{"formula": "WTaSe2Te2", "sg": "P3m1", "case": "at 2 GPa", "xc": "rev-vdW-DF2", "length of lattice vector a [angstrom]": 3.461, "lattice constant c [angstrom]": 13.12, "density [g/cm^3]": 9.490, "mean nearest-neighbor separation [angstrom]": 2.634, "smallest first-neighbour distance of selenium [angstrom]": 2.563, "maximum distance from Se to its first-shell neighbors [angstrom]": 2.584}
{"formula": "ZnMg₃O₄", "sg": "P4/mmm", "xc": "PBE+D3", "cell volume per atom [Å^3/atom]": 9.5}
{"formula": "HfC", "sg": "P63mc", "xc": "HSE06@PBE", "theoretical minimum direct energy gap [eV]": 1.334}
{"formula": "cubic CuLaO₃", "case": "optimized from Pm-3m input geometry", "xc": "WC", "theoretical E_g [eV]": 0.00}
{"formula": "TaVNb2O10", "sg": "P1", "case": "-3% biaxial strain in the (010) plane", "xc": "MACE-MPA-0 (machine-learned potential)", "strain energy per atom [meV per atom]": 16.35, "direction-averaged in-plane stress σ_ip (positive for tension) [GPa]": -6.296}
{"formula": "HfLi₈O₆", "sg": "R3̄", "case": "+1.2% biaxial strain parallel to (0001)", "xc": "PET-OMAD-S (machine-learned potential)", "cell volume per atom [Å^3/atom]": 8.9}
{"formula": "hexagonal YH3O3", "sg": "P63/m", "xc": "MACE-MPA-0 (machine-learned potential)", "ΔH_f [eV/atom]": -2.10, "experiment": "formation enthalpy -1431 kJ/mol (hexagonal)"}
{"formula": "Mo₂Ta₂HfC₅", "sg": "C2/m", "case": "sheared by +4.5% between the [100] and [010] axes", "xc": "PBE", "mean nearest-neighbor separation [angstrom]": 2.166, "smallest first-neighbour distance of molybdenum [angstrom]": 2.145, "maximum distance from Mo to its first-shell neighbors [angstrom]": 2.350}
{"formula": "TaSi₄C₅", "sg": "Cm", "xc": "rev-vdW-DF2", "D(E) averaged from about 0.2 eV below to about 0.2 eV above E_F [states/eV per atom]": 0.297}
{"formula": "MoSSe", "sg": "P3̄m1", "case": "-4.5% biaxial strain parallel to (0001), zero out-of-plane strain", "xc": "PBE+D3(BJ)", "remark": "without LO-TO splitting", "highest optical phonon frequency at Γ [cm^-1]": 459, "experiment": "MoSSe (Janus 2H-type monolayer, P3m1): highest zone-centre phonon 441 cm⁻¹ (monolayer, 298 K, Raman)"}
{"formula": "InYO3", "sg": "P3m1", "xc": "MACE-MPA-0 (machine-learned potential)", "lowest Γ-point phonon frequency excluding acoustic modes (imaginary reported as negative) [cm^-1]": 106.6}
{"formula": "NiIrMn₆N₂", "sg": "P4/mmm", "case": "at 10 GPa", "xc": "r2SCAN", "D(E) averaged from about 0.2 eV below to about 0.2 eV above E_F [states/eV per atom]": 1.126}
{"formula": "Cd3TeO6", "sg": "P21/c", "case": "-1.5% biaxial strain in the (010) plane", "xc": "PBEsol", "cell volume per atom [Å^3/atom]": 12.4}
{"formula": "Al₃NiRhIr", "sg": "P4mm", "xc": "PBEsol", "remark": "doubtful", "intraband plasma energy for polarisation parallel to the c axis [eV]": 4.555}
{"formula": "SnGe₁₃", "sg": "Cm", "xc": "PBE0", "theoretical E_g [eV]": 0.27}
{"formula": "2H-GaP", "case": "+1% biaxial strain parallel to (101̄0)", "xc": "GW (G0W0@PBEsol)", "theoretical E_g [eV]": 1.95, "experiment": "GaP (P63mc): band gap 2.19 eV (nanostructure, film, 10 K, photoluminescence excitation)"}
{"formula": "hexagonal CdS", "xc": "TPSS", "remark": "doubtful: it includes the strain energy of another functional's geometry", "ΔE relative to the ZB phase [meV per atom]": -3.74}
{"formula": "Nb₂ScLaO₈", "sg": "C2", "xc": "LDA", "ΔH_f [eV/atom]": -3.40}
{"formula": "Al₅Ag₂Co", "sg": "P3̄m1", "case": "under uniaxial strain of +0.8% in the [0001] direction", "xc": "PET-OMat-S (machine-learned potential)", "cell volume per atom [Å^3/atom]": 15.7}
{"formula": "FeNb₄GeSi₂", "sg": "I4/mcm", "xc": "PBE", "length of lattice vector a [angstrom]": 10.00, "lattice constant c [angstrom]": 4.988}
{"formula": "AgNaCl₂", "sg": "P4/mmm", "case": "+1.6% biaxial strain parallel to (110)", "xc": "PBE0@PBE", "theoretical minimum direct energy gap [eV]": 5.521}
{"formula": "SnAg₂Cl₆", "sg": "Fm3̄m", "case": "same cell size and shape as K₂SnCl₆", "xc": "PBEsol", "conduction-band effective mass [m_e]": 0.38}
{"formula": "GaInPAs", "sg": "Pmm2", "case": "-1% biaxial strain parallel to (100)", "xc": "PBE", "cell volume per atom [Å^3/atom]": 24.7}
{"formula": "NbPb₂ScO₆", "sg": "Pmm2", "case": "under uniaxial strain of +1.6% in the [010] direction", "xc": "r2SCAN", "length of lattice vector a [angstrom]": 4.011, "b [angstrom]": 8.217, "lattice constant c [angstrom]": 4.245, "density [g/cm^3]": 7.694, "mean nearest-neighbor separation [angstrom]": 2.045, "maximum distance from Nb to its first-shell neighbors [angstrom]": 2.029}
{"formula": "InGaPBi", "sg": "Pmm2", "xc": "TPSS", "theoretical E_g [eV]": 0.00}
{"formula": "ZnCd₂MgO₄", "sg": "R3m", "xc": "SevenNet-0 (machine-learned potential)", "bulk modulus K [GPa]": 102}
{"formula": "SnZrHfSe₆", "sg": "P3m1", "xc": "rev-vdW-DF2", "density [g/cm^3]": 6.240, "mean nearest-neighbor separation [angstrom]": 2.703, "length of lattice vector a [angstrom]": 3.785, "lattice constant c [angstrom]": 18.50, "mean Sn-site bond distance (CN = 6) [angstrom]": 2.723}
{"formula": "GaCu₂Ag", "sg": "F4̄3m", "xc": "MACE-MPA-0 (machine-learned potential)", "cell volume per atom [Å^3/atom]": 14.4}
{"formula": "rhombohedral FeBiO₃", "sg": "R3c", "xc": "r2SCAN", "cell volume per atom [Å^3/atom]": 12.4, "experiment": "volume 12.47 Å³/atom (295 K, diffraction)"}
{"formula": "Ni₆BSi₂", "sg": "P6̄2m", "xc": "PBE", "D(E) averaged from about 0.2 eV below to about 0.2 eV above E_F [states/eV per atom]": 0.455}
{"formula": "Zn₂CdMgO₄", "sg": "Pm", "xc": "AM05", "remark": "doubtful: it includes the strain energy of another functional's geometry", "ΔH_f [eV/atom]": -1.54}
{"formula": "Cu₃NiPt₂", "sg": "P3̄m1", "case": "-2% biaxial strain parallel to (0001)", "xc": "PBEsol", "D(E) averaged from about 0.2 eV below to about 0.2 eV above E_F [states/eV per atom]": 0.792, "spin polarisation near the Fermi level [%]": -50.94, "maximum local spin moment [Bohr magnetons]": 0.702}